{"compound": "GeSi2O6", "space_group": "C222, No. 21", "system": "under biaxial strain of +3.6% in the (100) plane", "method": "r2SCAN", "V/N [A^3/atom]": 15}
{"compound": "Ga2AlP3", "space_group": "P3m1, No. 156", "method": "GW (G0W0@PBEsol)", "computed direct band gap [eV]": 2.738}
{"compound": "AgBiCl4", "space_group": "C2/m", "method": "PBE+D4", "V/N [A^3/atom]": 28}
{"compound": "MnCdCu4Si2Se8", "space_group": "Pm, No. 6", "method": "PET-OMat-S+D3(BJ) (machine-learned potential)", "remark": "without LO-TO splitting", "highest phonon wavenumber at q = 0 (without LO–TO splitting) [1/cm]": 413}
{"compound": "Ba3SnNb2O9", "space_group": "P-3m1, No. 164", "method": "PBEsol", "hole conductivity effective mass (directional harmonic mean) [m0]": 0.500}
{"compound": "Sr4MnWO8", "space_group": "Cmmm, No. 65", "method": "r2SCAN", "total magnetic moment per atom [Bohr magnetons per atom]": 0.0}
{"compound": "ScNbC2", "space_group": "R-3m, No. 166", "method": "PBEsol", "a-axis length [angstrom]": 3.175, "cell length c [angstrom]": 15.78, "theoretical density [g cm⁻³]": 5.852, "average nearest-neighbor distance ⟨d_NN⟩ [angstrom]": 2.236, "minimum first-shell distance around C [angstrom]": 2.215, "longest center-to-vertex distance in the C coordination polyhedron [angstrom]": 2.299}
{"compound": "La2CoZrO6", "space_group": "Fm-3m, No. 225", "method": "HSE06", "remark": "not the ground state", "total magnetic moment per atom [Bohr magnetons per atom]": 0.3}
{"compound": "La3RuAl2O9", "space_group": "Cmmm", "method": "r2SCAN+rVV10", "total magnetic moment per atom [Bohr magnetons per atom]": 0.0}
{"compound": "TmMnB4", "space_group": "Pbam, No. 55", "method": "PBE", "a-axis length [angstrom]": 5.869, "length of lattice vector b [angstrom]": 11.35, "cell length c [angstrom]": 3.368}
{"compound": "Sc2GaAlO6", "space_group": "Cm", "system": "-2% uniaxial strain along [010]", "method": "MACE-MPA-0 (machine-learned potential)", "strain energy per atom [meV/atom]": 3.858, "uniaxial stress σ (positive in tension) [GPa]": -5.510}
{"compound": "H2Mg2SiO5", "space_group": "Imm2, No. 44", "method": "PBEsol", "V/N [A^3/atom]": 12}
{"compound": "YIn2GaSb4", "space_group": "Pmm2, No. 25", "method": "PBE", "enthalpy of formation [eV per atom]": -0.2}
{"compound": "SnSi5Ge6", "space_group": "Cm, No. 8", "method": "PBE0@PBE", "computed direct band gap [eV]": 1.439}
{"compound": "HfSiO4", "space_group": "Cmmm", "method": "revPBE", "V/N [A^3/atom]": 11, "expt.": "HfSiO4 (I41/amd): volume = 10.73 Å³/atom (diffraction)"}
{"compound": "NaIO2H2", "space_group": "Cmcm", "method": "SevenNet-0 (machine-learned potential)", "remark": "doubtful: it relaxed to a cell whose proportions differ from the given one's by over 8%", "softest optical mode frequency at q = 0 (negative if unstable) [1/cm]": -63.88}
{"compound": "InGaAl2P4", "space_group": "Pm, No. 6", "method": "LDA", "a-axis length [angstrom]": 6.418, "length of lattice vector b [angstrom]": 3.896, "cell length c [angstrom]": 6.749, "theoretical density [g cm⁻³]": 3.566, "average nearest-neighbor distance ⟨d_NN⟩ [angstrom]": 2.365, "lattice angle β of the conventional cell [degrees]": 90.11}
{"compound": "gamma-germanium telluride", "space_group": "Pnma, No. 62", "system": "under +4.5% shear between [001] and [010]", "method": "rev-vdW-DF2", "strain energy per atom [meV/atom]": 9.594, "shearing stress (τ) [GPa]": 2.633}
{"compound": "SnSiO4", "space_group": "P2_1, No. 4", "system": "under biaxial strain of -1.6% in the (100) plane", "method": "PBE", "a-axis length [angstrom]": 7.694, "length of lattice vector b [angstrom]": 7.466, "cell length c [angstrom]": 7.476, "theoretical density [g cm⁻³]": 3.260, "average nearest-neighbor distance ⟨d_NN⟩ [angstrom]": 1.743, "minimum first-shell distance around Si [angstrom]": 1.625}
{"compound": "C", "system": "sheet, -1% uniaxial strain in its plane, at right angles to a shortest lattice vector", "method": "PET-OMAD-S (machine-learned potential)", "softest optical mode frequency at q = 0 (negative if unstable) [1/cm]": 871.4}
{"compound": "trigonal Se", "space_group": "P3221", "system": "-0.8% biaxial strain in the (10-10) plane", "method": "PET-OMat-S+D3(BJ) (machine-learned potential)", "V/N [A^3/atom]": 25, "expt.": "unstrained Se (P3221): volume = 27.10 Å³/atom (diffraction)"}
{"compound": "CdZn3S4", "space_group": "Amm2, No. 38", "method": "PBEsol", "remark": "without LO-TO splitting", "highest phonon wavenumber at q = 0 (without LO–TO splitting) [1/cm]": 347}
{"compound": "MgFeO2", "space_group": "R-3m", "system": "+2% uniaxial strain along [1-100]", "method": "PBE", "computed band-gap energy [eV]": 0.0}
{"compound": "Li2ZrTeO6", "space_group": "R3, No. 146", "method": "PBE", "remark": "without LO-TO splitting", "highest phonon wavenumber at q = 0 (without LO–TO splitting) [1/cm]": 767}
{"compound": "Y3InAlN5", "space_group": "Cm, No. 8", "method": "PBE", "average electron effective mass [m0]": 0.30}
{"compound": "Sn2SSe", "system": "two-dimensional (2D) nanosheet", "method": "AM05", "average electron effective mass [m0]": 0.19}
{"compound": "ZrHfO4", "space_group": "P4/mmm", "system": "at 15 GPa", "method": "PBEsol", "computed direct band gap [eV]": 3.465}
{"compound": "ZrHfC2", "space_group": "P4/mmm", "method": "PBE", "computed band-gap energy [eV]": 0.0}
{"compound": "Zr3S4", "space_group": "Cmmm, No. 65", "system": "under biaxial strain of +3% in the (100) plane", "method": "PBE", "longest center-to-vertex distance in the Zr coordination polyhedron [angstrom]": 2.681, "(100) out-of-plane strain [%]": -2.688}
{"compound": "Nb3MoSi8", "space_group": "P2/m, No. 10", "method": "PET-OMAD-S (machine-learned potential)", "remark": "without LO-TO splitting", "highest phonon wavenumber at q = 0 (without LO–TO splitting) [1/cm]": 343}
{"compound": "InAlO3", "space_group": "R-3c", "method": "AM05", "computed band-gap energy [eV]": 2.2}
{"compound": "WMoSe4", "space_group": "P-6m2, No. 187", "method": "LDA", "enthalpy of formation [eV per atom]": -0.7}